First-principles data

| compound | space group | system | measured | functional | remark | result |
|---|---|---|---|---|---|---|
| tin zirconium titanium oxide Sn2ZrTiO6 | Pmm2, #25 | - | - | r²SCAN | doubtful | average electron effective mass 1.34 m₀ |
| Fe1 Ga1 O6 Sb2 | R3, #146 | - | - | GGA-PBE | - | total magnetic moment per atom 0.5 μ_B/atom |
| lead metastannate | Amm2, #38 | biaxially strained by +1.5% in the (010) plane | unstrained PbSnO3 (Fd-3m): band gap = 2.8 eV (powder, UV-vis diffuse reflectance) | HSE | - | calculated E_g (direct) 3.111 eV |
| strontium hafnium zirconium oxide Sr2HfZrO6 | P4/mbm, #127 | biaxially strained by -2.4% in the (001) plane | - | GGA-PBE | - | lattice parameter along the a axis 5.657 Å; cell parameter along the c axis 8.478 Å; ρ 6.620 g/cc; mean nearest-neighbour distance 2.177 Å; minimum distance from Hf to its nearest neighbors 2.057 Å; largest Hf–ligand distance in the first coordination shell 2.106 Å |
| lead strontium titanium oxide PbSrTi2O6 | I-42m, #121 | - | - | r²SCAN | - | V/N 12 A^3/atom |
| Al2 As1 Sb1 | P-4m2, #115 | - | - | GGA-PBE | - | lattice parameter along the a axis 4.232 Å; cell parameter along the c axis 5.980 Å; ρ 3.886 g/cc; mean nearest-neighbour distance 2.560 Å; minimum distance from As to its nearest neighbors 2.527 Å; largest As–ligand distance in the first coordination shell 2.527 Å |
| epsilon-FeSi | P213 | at 6 GPa | - | MACE-MPA-0 (machine-learned potential) | - | lowest zone-centre optic mode frequency (negative when imaginary) 190.4 1/cm |
| As1 Ga3 P2 | P3m1, #156 | lattice fixed to that of In3P2As | - | GFN1-xTB (tight binding) | - | stiffness matrix element C44 24.46 GPa; Hill-averaged Poisson ratio 0.149; longitudinal acoustic velocity (polycrystalline average) 4.194 km/s; v_t (polycrystal) 2.693 km/s; Θ_D (elastic) 293.4 K |